Simulation summary

We ran PET-OMAD-S+D3(BJ) (machine-learned potential) on W2Mo2S7Se in Pm (-2% uniaxial strain along [010]) and found that its volume is 17 Å³ per atom.

When hcp Cd is calculated with PBE+D3(BJ), the volume is 21 Å³ per atom. Experiment gives it a volume of 21.59 Å³/atom (diffraction).

We ran PET-MAD-S 1.6 (machine-learned potential) on Zr2N2S in P63/mmc (+3% uniaxial strain along [1-100]) and found that its volume is 15 Å³ per atom. In experiments on unstrained Zr2N2S (P63/mmc), the volume is 14.47 Å³/atom (diffraction).

We ran PET-OMat-S (machine-learned potential) on ordered ZnS0.5Se0.5 in P3m1 (+1.5% biaxial strain parallel to (0001)) and found that its volume is 22 Å³ per atom.